Simulation summary

In2BiS4 (Imma) by SevenNet-0 (machine-learned potential) -> cell volume per atom 26.7 Å3/atom
FeCoPd4Ni5 (Cm) by EAM (force field) -> cell volume per atom 12.6 Å3/atom
ZrWSi (Fmmm) by DFT (PBEsol) -> cell volume per atom 16.9 Å3/atom
LaInZnTe3 (P21/m) by MACE-MPA-0 (machine-learned potential) -> cell volume per atom 36.6 Å3/atom
TaMoRu5Co (I4mm) by SevenNet-0 (machine-learned potential) -> cell volume per atom 14.3 Å3/atom
Pb2SSe (Pmn21) by MACE-MPA-0 (machine-learned potential) -> cell volume per atom 28.9 Å3/atom
AuAl (P4/nmm) by DFT (PBEsol) -> cell volume per atom 16.5 Å3/atom
Ag5Sn (R32) by r2SCAN+SOC -> cell volume per atom 18.2 Å3/atom
NbAu4 (I4/mmm) by PET-OMAD-S (machine-learned potential) -> cell volume per atom 17.0 Å3/atom
LaRhNiAl2 (P4/nmm) by MACE-MPA-0 (machine-learned potential) -> cell volume per atom 18.3 Å3/atom
SrPdGa2 (R-3m) by DFT (PBEsol) -> cell volume per atom 22.1 Å3/atom
RbSb (P212121) by SevenNet-l3i5 (machine-learned potential) -> cell volume per atom 44.7 Å3/atom; vs lab value: volume 42.17 Å³/atom (diffraction)